Formula, Symmetry, System, Functional, Remark, Result, expt.
HfTaV4N6, "P3m1, no. 156", -, LAK, -, computed VBM–CBM gap 0.0 eV, -
cesium lead fluoride (CsPbF3), "Amm2, no. 38", -, SevenNet-0 (machine-learned potential), -, cell volume per atom 23 Å³ per atom, CsPbF3 (Pm-3m): volume 22.12 Å³/atom (diffraction)
Mo2Pt3Pd, "Pmm2, no. 25", (001) plane strained biaxially by +2%, r2SCAN meta-GGA, -, electronic density of states near the Fermi level (within about 0.2 eV) 0.612 states/eV per atom, -
Mg7V, I4/mmm, -, PET-OMat-S (machine-learned potential), doubtful, enthalpy of formation 0.2 eV atom⁻¹, -
MnPt2Pd9, "P-3m1, no. 164", -, DFT (PBEsol), -, cell volume per atom 15 Å³ per atom, -
V2WCN2, "Amm2, no. 38", (001) plane strained biaxially by +3%, PET-OMat-S (machine-learned potential), -, cell volume per atom 10 Å³ per atom, -
1T-hafnium disulfide, -, under +3.38% shear between [1-100] and [11-20], PBE+D3(BJ), -, lowest zone-center optical phonon frequency (negative if imaginary) 146.6 cm⁻¹, -
InGaSeTe, "R3m, no. 160", "(0001) plane strained biaxially by +1.5%, remaining dimensions unchanged", PBE+D3(BJ), -, lowest zone-center optical phonon frequency (negative if imaginary) 42.56 cm⁻¹, -